At the r2SCAN level, the hexagonal zirconium monoxide (21-30) surface shows a surface energy of 2.05 J/m^2.
At the r2SCAN level, Ti12Co14Al33 (space group P4/mmm) shows a maximum local moment m_max of 0.58 μ_B, a magnetisation μ0M of 0.06 T and a spin polarization ratio at the Fermi energy (absolute value) of 29 %.
At the r2SCAN level, La2Cr2Co12Si3 (space group R-3m) shows a maximum local moment m_max of 1.60 μ_B, a magnetisation μ0M of 0.76 T and a spin polarization ratio at the Fermi energy (absolute value) of 42 %.
At the r2SCAN level, LiVO(P2O7) (space group P21/c, No. 14) shows a shear modulus of 20 GPa and a Young's modulus (Y) of 46 GPa.
At the r2SCAN level, Ir19Al17Si25 (space group Imm2, No. 44) shows an enthalpy of formation of -0.65 eV/atom.
At the HSE06 level, Li15Mg3N7 (space group P3m1) shows a calculated bandgap energy of 2.60 eV.
At the r2SCAN level, LiAgAl6 (space group Fm-3m, No. 225) shows a density of 3.54 g/cm³, an energy relative to the most stable decomposition products of 78 meV/atom, an energy of cohesion of 3.26 eV/atom and a DOS(EF) of 0.28 per eV per atom.
At the r2SCAN+rVV10 level, Ca4GeSeS4 (space group C2/m) shows a volume per atom of 22.7 Å³ per atom.
According to HSE06, SrAl2Te4 (space group I422, No. 97) has a calculated bandgap energy of 2.21 eV.
According to r2SCAN+U+rVV10, RbNi2GeO3(AsO4) (space group R-3, No. 148) has an enthalpy of formation of -1.65 eV/atom.
According to HSE06, InO(NO3) (space group P-1) has a calculated minimum direct band gap of 4.10 eV and a calculated electronic band gap Eg with SOC included of 3.83 eV.
According to r2SCAN, Na2DyTcO6 (space group P21/c, No. 14) has a bulk modulus B0 of 97 GPa.
At the r2SCAN level, Cr3Os2Ag2 (space group I4/mmm, No. 139) shows a bulk modulus B0 of 151 GPa.
At the r2SCAN+rVV10 level, CuAl3PN5 (space group I-42m, No. 121) shows a calculated minimum direct band gap of 2.20 eV.
According to r2SCAN+rVV10, the (001) surface of CuIn2(AsF6)F8 (space group P-1) has an IE (semilocal DFT) of 11.04 eV and an electron affinity Eea calculated with a semilocal XC functional of 9.76 eV.
According to r2SCAN, PtCu (space group P4/mmm, No. 123) has a bulk modulus B0 of 215 GPa.
According to r2SCAN, the Be2GaGeSiN5 (102) surface (space group P21, No. 4) (remark: may be polar) has a surface energy of 1.90 J/m^2.
At the r2SCAN+rVV10, against HSE06's band edges level, N on the Se site in In3AsSe6 (space group P-1, No. 2) shows a depth of the defect's deepest level from the nearer band edge of 0.28 eV and a N acceptor level above the valence band maximum of 0.28 eV.
At the HSE06 level, TlAgV2O7 (space group C2, No. 5) shows a calculated bandgap energy of 2.59 eV.
At the r2SCAN level, a He interstitial in CaTi2Nb4N10 (space group Cm, No. 8) shows a change in total magnetic moment of the cell on adding one He atom of 0.00 μ_B.
According to r2SCAN, LiCu3S2 (space group Pn-3m) has a calculated minimum direct band gap of 0.23 eV.
According to r2SCAN, Sc5Ru3 (space group P4/mmm, No. 123) has a bulk modulus B0 of 95 GPa.
At the r2SCAN level, Co2NiPt (space group P4/mmm, No. 123) shows an enthalpy of formation of -0.01 eV/atom.
At the r2SCAN level, HfGe2 (hafnium digermanide) (space group I41/amd, No. 141) shows a volume per atom of 17.8 Å³ per atom. Experiment gives HfGe2 (Cmcm) a volume of 18.03 Å³/atom (diffraction).